First-principles data

We ran MS-B86bl on TaNbN2 (P-3m1) (+1.5% biaxial strain in the (11-20) plane) (remark: doubtful) and found that its Fermi velocity averaged over the Fermi surface is 4.647 10⁵ m/s. When AgAu<sub>3</sub>Al<sub>4</sub>O<sub>8</sub> (R-3m) is calculated with DFT-PBEsol, the E<sub>f</sub> is -1.97 eV per atom. When Rb<sub>2</sub>LiScH<sub>6</sub> (Fm-3m) is calculated with MACE-MPA-0 (machine-learned potential) (remark: without LO-TO splitting), the top zone-centre optical mode is 1158 cm⁻¹. When cobalt metastannate (R-3) (ε_[0001] = -1%, uniaxial) is calculated with DFT-HSE06, the average lateral strain is 0.222 %. When Cu<sub>2</sub>MnHfS<sub>4</sub> (Fmm2) is calculated with HISS, the net magnetic moment μ is 0.00 Bohr magnetons per atom. When W2CoPt9 (P4/mmm) is calculated with EAM (force field), the elastic stiffness coefficient c<sub>44</sub> is 60.89 GPa, the VRH Poisson's ratio is 0.403, the speed of sound (longitudinal, polycrystalline) is 3.861 km/s, the transverse wave speed c<sub>T</sub> in a polycrystalline solid is 1.556 km/s and the Debye temperature (elastic) is 211.7 K. We ran DFT-r2SCAN on Y<sub>3</sub>PdZn<sub>2</sub> (P4/mmm) and found that its density of states within about 0.2 eV of the Fermi energy is 0.627 states/eV per atom. We ran MACE-MPA-0 (machine-learned potential) on RuO2 (P42/mnm) (-3% biaxial strain in the (001) plane, other dimensions held) and found that its energy relative to the unstrained structure is 29.06 meV/atom and its half-trace of the in-plane stress tensor (compression negative) is -15.25 GPa. We ran DFT-PBEsol on D019 WCo<sub>3</sub> (P6<sub>3</sub>/mmc) and found that its net magnetic moment μ is 0.19 Bohr magnetons per atom. We ran SevenNet-0 (machine-learned potential) on ordered MnNi<sub>2</sub>Si<sub>0.5</sub>Ge<sub>0.5</sub> (P4/mmm) and found that its lowest Γ-point phonon frequency excluding acoustic modes (imaginary reported as negative) is 105.1 cm⁻¹. We ran DFT-r2SCAN on Cs<sub>2</sub>MgSi (Cmcm) and found that its compression modulus is 13 GPa. We ran PBE0 on SrGaSiH (P3m1) ((10-10) in-plane biaxial strain of +2.4%) and found that its V/N is 19.4 Å³ per atom. Measurements on unstrained SrGaSiH (P3m1) find a volume of 19.00 Å³/atom (diffraction). When ZnC2N2S2 (C2/c) is calculated with PET-OMAD-S (machine-learned potential), the lowest Γ-point phonon frequency excluding acoustic modes (imaginary reported as negative) is -104.3 cm⁻¹. We ran DFT-HSE06 on Ba2SrHf3O9 (P4/mmm) and found that its computed bandgap energy is 5.19 eV. When SrNiPdAlSi (Pma2) is calculated with DFT-PBEsol, the density of states within about 0.4 eV of the Fermi energy is 0.617 states/eV per atom. When W<sub>2</sub>AgTe<sub>4</sub> (P3m1) is calculated with MACE-MPA-0 (machine-learned potential) (remark: doubtful: it includes the strain energy of another functional's geometry), the E<sub>f</sub> is 0.03 eV per atom. We ran TASK on Hf4MgC2As (P-6m2) (+0.8% uniaxial strain along [0001]) and found that its density of states within about 0.2 eV of the Fermi energy is 0.441 states/eV per atom. When Hf3SSe3Te2 (Cm) is calculated with mBEEF (remark: doubtful: it includes the strain energy of another functional's geometry), the E<sub>f</sub> is -1.25 eV per atom. We ran EAM (force field) on A15 Zr<sub>3</sub>Au (-3% biaxial strain parallel to (110), zero out-of-plane strain) and found that its energy relative to the unstrained structure is 29.55 meV/atom and its half-trace of the in-plane stress tensor (compression negative) is -7.417 GPa. We ran PET-OMat-S+D3(BJ) (machine-learned potential) on LiNb<sub>13</sub>O<sub>33</sub> (C2/m) (sheared by +1.5% between the [100] and [010] axes) and found that its shear stress τ is 0.206 GPa. We ran SevenNet-l3i5 (machine-learned potential) on NbMoCr<sub>2</sub>N<sub>2</sub> (P4mm) (-1.5% biaxial strain parallel to (001), zero out-of-plane strain) and found that its energy relative to the unstrained structure is 8.159 meV/atom and its half-trace of the in-plane stress tensor (compression negative) is -8.099 GPa. We ran DFT-HSE06 on Cr<sub>2</sub>AuSe<sub>4</sub> (Fd-3m) (↑↑↓↓) and found that its net magnetic moment μ is 0.00 Bohr magnetons per atom. We ran PET-OMat-S (machine-learned potential) on Zr<sub>4</sub>CoRh<sub>5</sub>Sn<sub>4</sub> (Pm) and found that its Voigt–Reuss–Hill shear modulus is 49.00 GPa, its Hill-averaged Young's modulus is 132.2 GPa, its VRH Poisson's ratio is 0.349, its speed of sound (longitudinal, polycrystalline) is 4.843 km/s, its transverse wave speed c<sub>T</sub> in a polycrystalline solid is 2.334 km/s and its Debye temperature (elastic) is 294.6 K. When Ta2FeCu (P4/mmm) (on the lattice of Hf2FeCu) is calculated with PBEsol+DMFT, the highest long-lived on-site d-electron moment in the paramagnetic (PM) phase is 1.125 μB, the maximum equal-time d-shell moment is 1.974 μB and the quasiparticle mass enhancement 1/Z is 2.470. We ran DFT-PBEsol on Fe<sub>3</sub>Co<sub>2</sub>Ni<sub>5</sub> (P3m1) and found that its net magnetic moment μ is 1.33 Bohr magnetons per atom. When ordered BaIn<sub>2.5</sub>Al<sub>1.5</sub> (P-4m2) is calculated with DFT-PBEsol, the V/N is 26.6 Å³ per atom. We ran AM05 on ordered In<sub>0.25</sub>Al<sub>0.75</sub>Sb<sub>0.25</sub>As<sub>0.75</sub> (P3m1) and found that its CBM effective mass is 0.08 mₑ. When Ti<sub>2</sub>NiZn<sub>5</sub> (I4/mmm) ((110) in-plane biaxial strain of -1%) is calculated with DFT-r2SCAN, the V/N is 13.8 Å³ per atom. We ran DFT-PBEsol on NaBaCdP (P4/nmm) (remark: without LO-TO splitting) and found that its top zone-centre optical mode is 205 cm⁻¹. We ran DFT-r2SCAN on Li<sub>3</sub>WO<sub>3</sub>H<sub>3</sub> (R3) (remark: doubtful) and found that its hole conductivity effective mass (directional harmonic mean) is 3.371 mₑ. We ran DFT-r2SCAN on Pb<sub>3</sub>Si<sub>13</sub> (R3m) (at 2 gigapascals) and found that its V/N is 22.6 Å³ per atom. When Au<sub>2</sub>SnSb<sub>2</sub> (R-3m) (+3% biaxial strain parallel to (0001), zero out-of-plane strain) is calculated with DFT-HSE06, the density of states within about 0.2 eV of the Fermi energy is 0.424 states/eV per atom, the energy relative to the unstrained structure is 20.68 meV/atom and the half-trace of the in-plane stress tensor (compression negative) is 4.251 GPa.